Measurements on PbSe (Fm-3m) at ambient pressure find a volume of 28.45 Å³/atom (120 K, diffraction). When PbSe in Cmcm, no. 63 (pressurized to 3 GPa) is calculated with rev-vdW-DF2, the volume is 27 Å³/atom.
We ran PBE+U on HgMnRb2F6 in I4/mmm, no. 139 and found that its volume is 18 Å³/atom.
Experimentally, Sc3BPb (Pm-3m) has a volume of 19.75 Å³/atom (diffraction). We ran DFT (r2SCAN) on Sc3BPb in Pm-3m and found that its volume is 20 Å³/atom.
We ran DFT (LDA) on Mo3WO8 in P2/m, no. 10 and found that its volume is 11 Å³/atom.
When Co2RhRu in Cm, no. 8 ((010)-plane biaxial strain: +1%) is calculated with DFT-PBE, the volume is 13 Å³/atom.
When Ti2SrBaO6 in Cm, no. 8 is calculated with DFT (r2SCAN), the volume is 12 Å³/atom.
Experiment gives Ru (P63/mmc) a volume of 13.55 Å³/atom (diffraction). When Ru in Fm-3m is calculated with GFN1-xTB (tight binding), the volume is 14 Å³/atom.
When GaIn6PAs6 in Imm2, no. 44 is calculated with SevenNet-0+D3(BJ) (machine-learned potential), the volume is 27 Å³/atom.
We ran DFT-PBEsol on SrMgSe2 in R-3m (+0.75% biaxial strain in the (0001) plane) and found that its volume is 25 Å³/atom.
Experimentally, unstrained Sn2Pt (Fm-3m) has a volume of 22.19 Å³/atom (diffraction). We ran DFT-PBEsol on fluorite-type Sn2Pt in Fm-3m, no. 225 ((001)-plane biaxial strain: -0.8%) and found that its volume is 22 Å³/atom.
We ran PET-OMAD-S (machine-learned potential) on Ag2IBr in Imma, no. 74 and found that its volume is 25 Å³/atom.
When Li3InAs2Mo2O14 in P-1 is calculated with DFT-PBE, the volume is 12 Å³/atom.
When SnSi4Ge5 in I-4m2, no. 119 (+0.5% strain applied along the [110] axis) is calculated with DFT-PBEsol, the volume is 23 Å³/atom.
When Mg2SbCl in R3m, no. 160 is calculated with PBE+D3(BJ), the volume is 25 Å³/atom.
We ran PET-OMat-S (machine-learned potential) on Co6MoNb in P-6m2, no. 187 and found that its volume is 12 Å³/atom.
Measurements on TaN (P-62m) find a volume of 11.34 Å³/atom (diffraction). We ran DFT (LDA) on TaN in P-62m and found that its volume is 11 Å³/atom.